Calculations on Ag<sub>3</sub>InSb<sub>2</sub> (#139) with rev-vdW-DF2 yield a formation energy per atom of 0.1 eV/atom. With SevenNet-0 (machine-learned potential), we obtain for ordered YSb<sub>0.2</sub>P<sub>0.8</sub> (#71) ([010]–[001] shear strain: +6.75%) a wavenumber of the lowest-lying optical phonon at the Brillouin zone centre (negative if imaginary) of 56.47 cm-1. Calculations on CsCdTlF4 (I4mm) (on the lattice of CsMgTlF4) with HSE (remark: without LO-TO splitting) yield a highest phonon wavenumber at q = 0 (without LO–TO splitting) of 604 cm-1. Calculations on Sc2InGaO6 (P-3m1) with mBJ yield a harmonic average of the effective mass of holes over crystal directions of 1.093 m_0. With HSE, we obtain for La<sub>2</sub>Ag<sub>2</sub>O<sub>5</sub> (#12) (-1.5% biaxial strain parallel to (100)) a cell volume per atom of 15 Å³ per atom. With PET-MAD-S 1.6 (machine-learned potential), we obtain for Ag<sub>3</sub>SO<sub>4</sub>F (#215) (8 GPa) a cell volume per atom of 13 Å³ per atom. Calculations on MgZr2Ta (Cmmm) with optB88-vdW yield a mean density of states in a window of roughly ±0.2 eV centred on E<sub>F</sub> of 0.956 states/eV per atom and an average band velocity magnitude at E<sub>F</sub> of 2.895 10⁵ m/s. With r²SCAN, we obtain for LuInSi<sub>2</sub>O<sub>7</sub> (#5) a crystallographic density D<sub>x</sub> of 5.642 g/cm3, an average distance from each atom to its closest neighbor of 1.725 Å, a lattice constant a of 6.706 Å, a lattice constant b of 8.725 Å, a c-axis length of 4.712 Å and a lattice angle β of the conventional cell of 102.1 degrees. Calculations on cadmium telluride (CdTe) (+1.5% axial strain in the [110] direction) with PBEsol+D3(BJ) yield a cell volume per atom of 33 Å³ per atom. Experiment gives unstrained CdTe (F-43m) a volume of 34.01 Å³/atom (diffraction). Calculations on Ca3SeTe2 (Immm) with GGA-PBEsol (remark: doubtful) yield an effective mass of electrons of 0.36 m_0. With LDA, we obtain for Ge<sub>2</sub>Sn<sub>3</sub>Si<sub>2</sub>C (#38) a formation energy per atom of 0.5 eV/atom. With GGA-PBEsol, we obtain for CsLuSTe (#160) an ε<sub>s</sub> of 14. With GW (G₀W₀@HSE06), we obtain for ordered Mg<sub>0.25</sub>Zn<sub>0.75</sub>Se<sub>0.5</sub>Te<sub>0.5</sub> (#156) (fixed CdZn<sub>3</sub>Se<sub>2</sub>Te<sub>2</sub> cell) a calculated smallest valence-to-conduction band gap at the same k-point of 1.901 eV. With SG4, we obtain for YVO4 (P4/nbm) a ΔE relative to I41/amd of 79.25 meV atom⁻¹. With GGA-PBEsol, we obtain for Mn<sub>5</sub>Fe (#189) a mean density of states in a window of roughly ±0.2 eV centred on E<sub>F</sub> of 1.235 states/eV per atom. Calculations on PNO (Cc) (+1.5% biaxial strain in the (001) plane) with r²SCAN yield a cell volume per atom of 13 Å³ per atom.